Calculated properties

GLLB-SC run on RbO (P6_3/mmc) finished: calculated E_g = 5.10 eV
r2SCAN run on NiAgCu2 (P4/mmm) finished: density of states N(E) averaged over approximately E_F ± 0.2 eV = 0.496 states/eV per atom, Voigt–Reuss–Hill shear modulus = 50.46 GPa, modulus of elasticity (Hill average) = 136.7 GPa, elastic stiffness c11 = 196.7 GPa, elastic stiffness c12 = 128.3 GPa, elastic stiffness c13 = 144.1 GPa
r2SCAN run on Cu3Au-type Pt3Zn finished: V/N = 14.8 Å^3/atom; vs experimental value: volume = 14.75 Å³/atom (diffraction)
r2SCAN run on antifluorite Mg2Sn (Fm-3m), -1.5% biaxial strain in the (001) plane finished: lowest zone-center optical phonon frequency (negative if imaginary) = 200.5 cm^-1
PBEsol run on rutile GeO2 (P4_2/mnm), at a pressure of 4 GPa finished: directionally averaged hole effective mass (harmonic mean) = 1.241 mₑ, Voigt–Reuss–Hill shear modulus = 137.1 GPa, modulus of elasticity (Hill average) = 348.3 GPa, elastic stiffness c11 = 319.1 GPa, elastic stiffness c12 = 201.3 GPa; vs experimental value: GeO2 (P42/mnm) at ambient pressure: C11 = 337.2 GPa (single crystal, ultrasonics), C12 = 188.2 GPa (single crystal, ultrasonics); GeO2 (tetragonal, P42/mnm) at ambient pressure: shear modulus = 150 GPa (isotropic average), Young's modulus = 378 GPa
TPSS run on ordered Hf0.25Ti0.75H2 (I4/mmm) (remark: doubtful: it includes the strain energy of another functional's geometry) finished: formation enthalpy = -0.55 eV atom⁻¹
PET-OMAD-S (machine-learned potential) run on AuAg2In (P-3m1) finished: Voigt–Reuss–Hill shear modulus = 30.36 GPa, modulus of elasticity (Hill average) = 82.98 GPa, elastic stiffness c11 = 137.5 GPa, elastic stiffness c12 = 82.67 GPa, elastic stiffness c13 = 82.14 GPa, elastic stiffness c33 = 166.0 GPa
r2SCAN run on AuAl2 (Fm-3m), on the lattice of PtAl2 finished: calculated E_g = 0.00 eV; vs experimental value: unstrained AuAl2 (Fm-3m): band gap = 0 eV (a metal, no gap)
PBE run on AlB2-type TaB2 finished: V/N = 9.2 Å^3/atom; vs experimental value: volume = 8.90 Å³/atom (diffraction)
PBE run on PtS (P4_2/mmc), (001)-plane biaxial strain: -3% finished: V/N = 18.3 Å^3/atom; vs experimental value: unstrained PtS (P42/mmc): volume = 18.36 Å³/atom (diffraction)
PBE run on Cu (Fm-3m), at a pressure of 16 GPa finished: density of states N(E) averaged over approximately E_F ± 0.2 eV = 0.287 states/eV per atom, avg. Fermi velocity v_F = 11.18 10⁵ m/s, Drude plasma energy ħω_p averaged over directions = 9.305 eV, directionally averaged resistivity–mean free path product = 6.379 10⁻¹⁶ Ω m²; vs experimental value: Cu (Fm-3m) at ambient pressure: plasma energy = 9.3 eV (optical constants)
PET-OMat-S (machine-learned potential) run on rhombohedral Al4C3 finished: V/N = 11.7 Å^3/atom; vs experimental value: volume = 11.42 Å³/atom (diffraction)
revPBE run on ordered ZnTe0.25Se0.75 (P-43m) (remark: doubtful: it includes the strain energy of another functional's geometry) finished: mixing enthalpy with respect to F-43m ZnSe and F-43m ZnTe = 19.08 meV atom⁻¹
PBEsol run on AlB2-type ScB2, (10-10)-plane biaxial strain: -0.8% finished: lowest zone-center optical phonon frequency (negative if imaginary) = 435.9 cm^-1, electron-phonon coupling constant λ = 0.298, electron mean free path at 300 K = 14.45 nm
PBEsol run on Ta2W3 (R-3m) finished: ρ_0 × λ (∥ c) = 12.09 10⁻¹⁶ Ω m²
PBEsol run on Sr2PbO3 (Immm) finished: V/N = 17.3 Å^3/atom
MACE-MPA-0 (machine-learned potential) run on rock-salt ScAs (Fm-3m) finished: Voigt–Reuss–Hill shear modulus = 56.04 GPa, modulus of elasticity (Hill average) = 137.3 GPa, elastic stiffness c11 = 186.0 GPa, elastic stiffness c12 = 31.96 GPa, elastic stiffness c44 = 45.22 GPa, polycrystalline Poisson's ratio ν (Hill average) = 0.225
PBE run on NiAgAl (I4mm), at the lattice parameters of NiCuAl finished: calculated E_g = 0.00 eV
PET-OMAD-S (machine-learned potential) run on marcasite-type RuP2 (Pnnm) finished: bulk modulus K = 182 GPa
SevenNet-0 (machine-learned potential) run on CsO3Br (R3m) finished: formation enthalpy = -0.73 eV atom⁻¹; vs experimental value: formation enthalpy = -89.82 kcal/mol, or -0.779 eV/atom (298 K)
HSE06 run on zircon-type LuVO4, at a pressure of 6 GPa finished: calculated E_g = 4.50 eV; vs experimental value: LuVO4 (I41/amd): optical gap = 3.76 eV (at an unstated temperature, by optical absorption, on a single crystal)
PBEsol run on CaRh2P2 (I4/mmm) finished: formation enthalpy = -1.04 eV atom⁻¹
HSE03 run on SnSi2 (I-4m2) finished: calculated E_g = 0.63 eV
PBEsol run on LiSbTe2 (R-3m) finished: bulk modulus K = 35 GPa
PET-OMAD-S (machine-learned potential) run on YLu2B6 (R-3m) finished: bulk modulus K = 206 GPa
PBEsol run on CuAgO (Cmme) finished: volumetric mass density = 7.088 g/cc, average nearest-neighbor distance = 1.907 Å, mean separation ⟨d⟩ between copper and its 2 closest neighbors = 1.810 Å, mean separation ⟨d⟩ between silver and its 2 closest neighbors = 2.102 Å
PBEsol run on ordered K0.75Na0.25Br (Pm-3m) finished: Voigt–Reuss–Hill shear modulus = 8.69 GPa, modulus of elasticity (Hill average) = 22.20 GPa, maximum phonon frequency at Γ (simulation cell) = 139.1 cm^-1, mixing enthalpy with respect to Fm-3m NaBr and Fm-3m KBr = 24.73 meV atom⁻¹, polycrystalline Poisson's ratio ν (Hill average) = 0.277, longitudinal wave velocity of the polycrystalline aggregate = 3.133 km s⁻¹
PBEsol run on InAlSi (F-43m), at the lattice parameters of LiAlSi finished: density of states N(E) averaged over approximately E_F ± 0.2 eV = 0.342 states/eV per atom, avg. Fermi velocity v_F = 9.241 10⁵ m/s
PBEsol run on dolomite CaMgC2O6 (R-3), at a pressure of 4 GPa finished: V/N = 10.2 Å^3/atom; vs experimental value: CaMgC2O6 (R-3) at ambient pressure: volume = 10.69 Å³/atom (diffraction)
PBEsol run on NaCl-type ZrB, at the lattice parameters of ZrC finished: density of states N(E) averaged over approximately E_F ± 0.2 eV = 0.515 states/eV per atom, avg. Fermi velocity v_F = 6.934 10⁵ m/s
mBJ run on RbLaO2 (R-3m), at 2.5 GPa finished: calculated minimum direct energy gap = 4.980 eV
PBEsol run on Al3PAs2 (P3m1) finished: V/N = 22.1 Å^3/atom